formula	symmetry	case	expt.	method	remark	result
trigonal Ti3Ta3C4Si2	P3m1, trigonal	-	-	PET-OMat-S (machine-learned potential)	-	V/N 12.6 Å^3/atom
SiGe5P8	Pm	-	-	AM05	-	V/N 22.5 Å^3/atom
orthorhombic Pb3S2Se	Immm, orthorhombic	ε_[100] = -0.75%, uniaxial	-	DFT-PBEsol	-	lowest zone-center optical phonon frequency (negative if imaginary) 30.41 1/cm
orthorhombic titanium aluminide	Pmmm, orthorhombic	ordered Pmmm structure	-	SCAN	-	density of electronic states g(E) within roughly 0.4 eV on either side of the Fermi level 0.908 states/eV per atom
monoclinic InB7N8	Cm, monoclinic	-	-	mBJ	-	computed band gap 0.00 eV
hexagonal ordered InGa0.5Al0.5S3	P-6m2, hexagonal	at p = 1.5 GPa	-	DFT-r2SCAN	doubtful	m_h* (harmonic average over directions) 1.008 m_0
rhombohedral cesium germanium bromide	-	-	-	PET-OMAD-S (machine-learned potential)	-	modulus of rigidity (Hill average) 9.30 GPa; Young's modulus (Voigt–Reuss–Hill average) 22.70 GPa; elastic stiffness coefficient c11 27.65 GPa; elastic stiffness coefficient c12 7.53 GPa; elastic stiffness coefficient c13 8.21 GPa; elastic stiffness coefficient c33 19.74 GPa
zincblende aluminum arsenide	-	ε_[001] = +3%, uniaxial	unstrained AlAs (F-43m): smallest direct gap 3.0 eV (approximate)	DFT-r2SCAN	-	computed direct gap E_g,dir 2.457 eV
La4Rh3	I-43d	+1.5% biaxial strain in the (110) plane, other dimensions held	-	DFT-PBE	-	density of electronic states g(E) within roughly 0.4 eV on either side of the Fermi level 0.591 states/eV per atom; strain energy per atom 4.263 meV per atom; direction-averaged in-plane stress σ_ip (positive for tension) 1.811 GPa
trigonal TiSiC2	P3m1, trigonal	ε_biax = +3.6% in the (0001) plane	-	DFT-PBE	-	ε_zz (z normal to the (0001) plane) -2.050 %
zeta′-Ag2Ga	-	ε_biax = +0.5% in the (0001) plane	-	PET-OMat-S (machine-learned potential)	-	V/N 17.4 Å^3/atom
monoclinic Na4AgAlSn2	C2/m, monoclinic	ε_[001] = -1%, uniaxial	-	PET-OMAD-S (machine-learned potential)	-	strain energy per atom 0.299 meV per atom; uniaxial stress σ (positive in tension) -0.386 GPa
rocksalt scandium nitride	-	ε_biax = -3% in the (001) plane	unstrained ScN (Fm-3m): volume 10.94 Å³/atom (diffraction)	TPSS	-	V/N 11.0 Å^3/atom
orthorhombic HfZrNbN3	Imm2, orthorhombic	ε_biax = +0.8% in the (001) plane	-	DFT-PBE	-	maximum first-shell bond length around hafnium 2.267 Å; ε_zz (z normal to the (001) plane) -0.658 %
monoclinic Li2CeYSe4	C2/m, monoclinic	-	-	MACE-MPA-0 (machine-learned potential)	-	lowest zone-center optical phonon frequency (negative if imaginary) 64.70 1/cm
GST124	-	nanosheet, both in-plane lattice constants changed by +2%	-	rSCAN	-	strain energy per atom 6.122 meV per atom; avg. in-plane σ_2D (tension > 0) 2.196 N/m